Calculated properties

crystal & symmetry & case & method & result & experimental value \\
\hline
CaPbGe₂Cl₁₄ & P3̄1c & - & HSE06 & calculated least direct gap 3.05 eV & - \\
ZrCu₄Al₈ & I4/mmm & H interstitial & BEEF-vdW & binding energy of one added H atom -0.84 eV; volume that one added H atom takes up 2.8 Å³; change of the cell's net moment with one H atom added 0.00 μB & - \\
Be₄B & P4/nmm & - & r²SCAN & density 1.98 g/cm³; energy above competing phases 16 meV/atom; cohesive energy 4.29 eV/atom; states at Fermi level 0.09 per eV per atom & density 2.1 g/cm³ (pycnometry) \\
YAgS₂ & Pnma & - & r2SCAN+rVV10 & net magnetic moment 0.0 μB per atom & - \\
ordered RuGe₀.₅Si₀.₅ & Fm3̄m & - & r²SCAN & net magnetic moment 0.0 μB per atom & - \\
NpBi & Fm3̄m & - & r²SCAN & largest atomic moment 3.86 μB; size of the spin polarisation at Fermi level 77 % & ordered moment 2.48 μB (for Np, neutron diffraction) \\
Si: the Si(001) surface with 1 Cl and 2 H added, structure eaa5bb & - & - & PBEsol & energy from the start -1.13 eV & - \\
SiC: 4H-SiC with 2 C added, structure 9e2497 & - & - & PBEsol & energy from the start 0.25 eV & - \\